EAM (force field) predicts that Co$_{2}$PdPt (P$\bar{1}$) has a mean atomic volume of 13 A^3/atom.
r2SCAN+D3(BJ)-ATM gives Ta2Ir2AlSb (I-42d) a mean atomic volume of 19 A^3/atom.
r²SCAN predicts that Ba2SrSn2Sb4 (C2/m) has a mean atomic volume of 36 A^3/atom.
PET-MAD-S 1.6 (machine-learned potential) gives Ba$_{8}$AuIn$_{2}$ (C2/m) a mean atomic volume of 44 A^3/atom.
optB88-vdW gives Ta$_{5}$NbIn$_{2}$ (I4/mmm) a mean atomic volume of 19 A^3/atom.
GGA-PBEsol predicts that Li$_{4}$Sr$_{4}$BiSb$_{3}$ (I4mm) has a mean atomic volume of 27 A^3/atom.
GGA-PBEsol predicts that Sc$_{3}$PdO (Cmcm) has a mean atomic volume of 16 A^3/atom.
r2SCAN+D3(BJ)-ATM predicts that Cs2Hg3Sn2S8 (P-1) has a mean atomic volume of 30 A^3/atom.
WC predicts that dimagnesium carbide (Mg$_{2}$C) (Fm$\bar{3}$m) has a mean atomic volume of 13 A^3/atom.
r²SCAN predicts that hexagonal LaH$_{3}$O$_{3}$ has a mean atomic volume of 10 A^3/atom.
r²SCAN gives Y$_{6}$Ni$_{6}$Al$_{2}$Ga (Immm) a mean atomic volume of 19 A^3/atom.
GGA-PBEsol predicts that Ir2Co (C2/m) has a mean atomic volume of 13 A^3/atom.
r2SCAN+D3(BJ) predicts that TaSeTe (P3m1) has a mean atomic volume of 25 A^3/atom.
MACE-MPA-0 (machine-learned potential) gives Pd$_{2}$B (Pnnm) a mean atomic volume of 13 A^3/atom. Experimentally, it has a volume of 12.47 Å³/atom (diffraction).
GGA-PBEsol gives ScRhCu$_{2}$ (I4/mmm) a mean atomic volume of 14 A^3/atom.
PET-OMat-S (machine-learned potential) gives Hg$_{2}$Zn$_{3}$S$_{3}$Te$_{2}$ (Cm) a mean atomic volume of 26 A^3/atom.
MACE-MPA-0 (machine-learned potential) predicts that Cr2Co (I4/mmm) has a mean atomic volume of 11 A^3/atom.
HSE gives Mg$_{2}$ZrTiO$_{6}$ (P2$_{1}$/c) a mean atomic volume of 11 A^3/atom.
MEAM (force field) gives Co$_{4}$Cu$_{3}$ (R$\bar{3}$m) a mean atomic volume of 11 A^3/atom.
optPBE-vdW predicts that AlGaPbBr$_{6}$ (R3) has a mean atomic volume of 35 A^3/atom.
r²SCAN gives KLiSeO4 (Imm2) a mean atomic volume of 18 A^3/atom.
HSE gives Hf2WSi2 (P4/mbm) a mean atomic volume of 17 A^3/atom.
GGA-PBEsol predicts that Au2Si2Sm (#139) has a mean atomic volume of 19 A^3/atom.
SevenNet-0 (machine-learned potential) gives La2SnO (P4/nmm) a mean atomic volume of 27 A^3/atom.